First-principles data

Compound	Symmetry	Case	Theory	Remark	Result	observed
SrHfSe3	P63/mmc	-	r2SCAN with spin-orbit coupling	-	signed inversion gap at the r2SCAN level (positive if normal, negative if inverted) 0.08 eV	-
AuOCl	R-3	temperature: 600, bands: hse06, doping: 21	Boltzmann transport at a constant relaxation time (r2SCAN's bands fitted to HSE06's, with spin-orbit coupling)	-	CRTA Seebeck coefficient α at an n-type doping level of 10²¹ cm⁻³ and 600 K -80 μV/K; electron transport effective mass at 600 K and a carrier density of 10²¹ cm⁻³ 1.85 m_e; n-type Fermi surface complexity factor N_v*K* (10²¹ cm⁻³, 600 K) 0.7; doping-optimized n-type power factor at 600 K for a 10 fs scattering time 16.0 μW/(cm K²); peak thermoelectric power factor (PF) for electrons along the most favorable axis at 600 K with a constant relaxation time of 10 fs 24.0 μW/(cm K²); peak σS² along the most favorable axis relative to σS² along the least favorable axis at equal n-type doping (600 K) 2.0	-
triclinic Cs2AgNbTe4	P-1, triclinic	-	r2SCAN+rVV10	-	density ρ 5.15 g/cc; decomposition energy (negative if stable) 31 meV atom⁻¹; crystal binding energy relative to isolated atoms 3.48 eV per atom	-
La2MgSi2S2	R-3m	-	DFT-PBEsol	-	net spin moment 0.00 μB per atom	-
tetragonal AcNiGe2Si	I4mm, tetragonal	-	DFT-r2SCAN	-	ΔE_f -0.58 eV per atom	-
trigonal Sc2PdB3C3Bi	P3, trigonal	-	Boltzmann equation in r2SCAN	without scattering by electrons	κ_ph anisotropy (most conductive over least conductive direction) at T = 300 K in r2SCAN 27.6; κ_lat along the lowest-conductivity axis (T = 300 K, r²SCAN) 1.02 W m-1 K-1	-
orthorhombic Rb2PbCl2F2	Pnma, orthorhombic	-	r2SCAN+rVV10	-	modulus of elasticity in shear 9.1 GPa; E 23.9 GPa	-
tetragonal gadolinium orthovanadate	I41/amd, tetragonal	-	HSE06 with independent particles, at long wavelengths	-	static-limit birefringence Δn(0) at the HSE06 independent-particle level 0.152; static refractive index (HSE06, independent-particle approximation) 1.99	-
rhombohedral GaIrSe3	R3m, rhombohedral	-	TASK	-	computed energy gap 1.22 eV	-
monoclinic tricalcium divanadate	P21/c, monoclinic	-	DFT-HSE06	-	ΔE_f -2.93 eV per atom	Ca3V2O8 (R3c): formation enthalpy = -3780 kJ/mol (298 K, thermochemical tables)
La3BiThSbHO3	Pmm2	-	DFT-r2SCAN	-	ΔE_f -2.52 eV per atom	-
rhombohedral KYTe2	R-3m, rhombohedral	-	r2SCAN, without spin-orbit coupling, averaged at 300 K	-	mean hole effective mass m_h* 0.55 m_e	-
orthorhombic lithium metaborate	Pbcm, orthorhombic	-	DFT-r2SCAN	-	average volume per atom 9.1 Å³/atom	LiBO2 (P21/c): volume = 9.26 Å³/atom (diffraction)
ZnIn2SnN4	Pmn21	-	a fit to the RPA's screening (on r2SCAN's bands)	-	screening parameter 1.32 Å⁻¹	-
monoclinic ScS2	C2/m, monoclinic	-	DFT-r2SCAN	-	ΔE_f -1.76 eV per atom	-
hexagonal La2Ti4O11	P63/m, hexagonal	-	DFT-r2SCAN	-	ΔE_f -3.46 eV per atom	-
orthorhombic CaNiO3	Cmcm, orthorhombic	(112) surface, NM calculation	DFT-r2SCAN	-	surface energy σ 1.59 J/m^2	-
monoclinic Cu3Mg2TaO6	C2/m, monoclinic	-	r2SCAN+U	-	ΔE_f -2.20 eV per atom	-
monoclinic BaSrY2Al2Ti2O12	Cm, monoclinic	-	DFT-r2SCAN	-	optical dielectric constant calculated with r2SCAN 4.78	-
rhombohedral Fe4Co8Ga3Ge	R-3m, rhombohedral	-	DFT-r2SCAN	-	largest site-resolved magnetic moment 2.99 μB; μ_0M_s 1.35 T; abs(P(E_F)) 40 %; min(E_non-FM) − E_FM 92 meV per magnetic atom	-
YAl(BO3)2	R-3	-	DFT-HSE06	-	computed E_g (direct) 7.48 eV	-
tetragonal Ti2Mo2N3	I4/mmm, tetragonal	-	DFT-r2SCAN	-	average volume per atom 10.7 Å³/atom	-
tetragonal Rh7Ag2In8	I4/mmm, tetragonal	-	DFT-PBEsol	-	density ρ 10.93 g/cc; decomposition energy (negative if stable) 20 meV atom⁻¹; DOS at the Fermi level 0.39 per eV per atom	-
orthorhombic RuRh3In4	Cmmm, orthorhombic	-	r2SCAN+rVV10	-	net spin moment 0.00 μB per atom	-